Simulation summary

[DFT (LDA)] Mg2TiGeO6 (R3), -2% biaxial strain in the (0001) plane (remark: doubtful: the differences between the cells may be largely numerical noise or rounding): electron effective mass m* = 1.50 m_e
[DFT (PBE)] CoNiSiS₄ (No. 8): electronic density of states near the Fermi level (within about 0.2 eV) = 0.455 states/eV per atom
[DFT (LDA)] IrPdGeSi (No. 6), +1.2% equibiaxial strain in (100): mean atomic volume = 14.9 Å³ per atom
[vdW-DF-cx] La₂CuAl (No. 123): heat of formation = -0.18 eV/atom
[DFT (r2SCAN)] Nb₃AsP₂ (No. 5), +0.8% equibiaxial strain in (001): lattice parameter a = 4.816 Å, lattice parameter b = 11.63 Å, c lattice constant = 7.518 Å, density ρ = 6.900 g/cc, nearest-neighbor distance averaged over all atoms = 2.549 Å, smallest first-neighbour distance of phosphorus = 2.530 Å
[DFT (PBEsol)] GeSiO4 (P63): computed energy gap = 4.35 eV
[WC] L21 Ni₂CuSn: electronic DOS g(E_F) = 0.567 states/eV per atom, mean magnitude of the group velocity on the Fermi surface = 6.060 10⁵ m/s
[DFT (PBE)] HfWN₂ (No. 174), -1.5% equibiaxial strain in (0001): mean atomic volume = 11.4 Å³ per atom
[PET-OMat-S (machine-learned potential)] NbWB₄ (No. 187): bulk modulus K = 290 GPa
[DFT (LDA)] ordered Sn₀.₂₅Ge₀.₂₅Si₀.₅O₂ (No. 6), +1% equibiaxial strain in (010): E_strained − E_unstrained = 2.466 meV/atom, mean in-plane stress σ_∥ (positive = tensile) = 4.301 GPa
[DFT (r2SCAN)] C40 VSi₂ (No. 180): heat of formation = -0.47 eV/atom; vs measured: formation enthalpy = -30 kcal/mol, or -0.434 eV/atom (298 K)
[DFT (PBEsol)] ScSbTe₃, atomically thin sheet: CBM depth below vacuum = 4.88 eV
[SevenNet-l3i5 (machine-learned potential)] Zn₃SeTe₂ (No. 36): mean atomic volume = 27.6 Å³ per atom
[DFT (PBE)] MnAu (No. 221), +1% axial strain in the [001] direction: total magnetic moment per atom = 0.00 μ_B/atom
[DFT (PBE)] TaMo (No. 166), at 6 gigapascals: electronic density of states near the Fermi level (within about 0.2 eV) = 0.885 states/eV per atom, mean magnitude of the group velocity on the Fermi surface = 5.994 10⁵ m/s
[rev-vdW-DF2] ordered ReS₀.₇₅Se₀.₇₅Te₀.₅ (No. 156), same cell size and shape as W₄S₃Se₃Te₂: electronic density of states near the Fermi level (within about 0.4 eV) = 0.827 states/eV per atom, degree of spin polarisation around E_F = 3.57 %, largest on-site spin moment = 0.272 μ_B
[DFT (PBE)] InGa4AlN6 (P3m1): directionally averaged hole effective mass (harmonic mean) = 0.574 m_e
[PBE0@PBE] CdCl₂ (No. 166), same cell size and shape as CdBr₂: computed energy gap = 5.46 eV; vs measured: unstrained CdCl2 (R-3m): band gap = 6.4 eV (single crystal, near-normal-incidence reflectance)
[DFT (PBEsol)] BiSb (No. 216): heat of formation = 0.32 eV/atom
[r²SCAN+rVV10] Al4Se3S (P3m1), +0.8% biaxial strain in the (0001) plane: directionally averaged hole effective mass (harmonic mean) = 0.532 m_e
[PET-OMat-S (machine-learned potential)] ordered PtRuGe₀.₅Si₁.₅ (No. 6) (remark: without LO-TO splitting): highest optical phonon frequency at Γ = 410 1/cm
[PET-OMat-S (machine-learned potential)] L21 FeCo₂In: mean atomic volume = 13.3 Å³ per atom; vs measured: volume = 11.67 Å³/atom (diffraction)
[optB88-vdW] ordered PtGe₀.₅Si₀.₅ (No. 31), [001]–[100] shear strain: +2.4%: electronic density of states near the Fermi level (within about 0.2 eV) = 0.238 states/eV per atom
[HSE06@PBE] CdBr₂, atomically thin sheet, same cell size and shape as CdCl₂: ionization energy = 7.84 eV
[DFT (PBEsol)] YScLa2O6 (P21/c): computed energy gap = 4.17 eV
[DFT (PBEsol)] ordered ZrSi₀.₈₇₅Ge₀.₁₂₅ (No. 12): mean atomic volume = 17.8 Å³ per atom
[DFT (PBE)] BaCd₃S₄ (No. 221): bulk modulus K = 54 GPa
[SCAN] CrZrHfN₃ (No. 107): total magnetic moment per atom = 0.44 μ_B/atom
[hybrid DFT (HSE06)] SrPbBiTaO₆ (No. 38), Amm2 ordering, 0% unlike pairs: computed energy gap = 1.01 eV
[rev-vdW-DF2] rock-salt ZrN, -2.4% axial strain in the [110] direction: mean atomic volume = 12.0 Å³ per atom; vs measured: unstrained ZrN (Fm-3m): volume = 11.99 Å³/atom (diffraction)
[DFT (r2SCAN)] CuPd₂AuSn₂ (No. 164), at 7.5 gigapascals: lattice parameter a = 4.551 Å, c lattice constant = 5.446 Å, density ρ = 12.08 g/cc, nearest-neighbor distance averaged over all atoms = 2.667 Å, smallest first-neighbour distance of tin = 2.640 Å, longest Sn bond length in the first coordination shell = 3.030 Å
[MACE-MPA-0 (machine-learned potential)] MgZn3O4 (P-4m2), +4.5% uniaxial strain along [110], other dimensions held: lowest zone-center optical phonon frequency (negative if imaginary) = 101.4 1/cm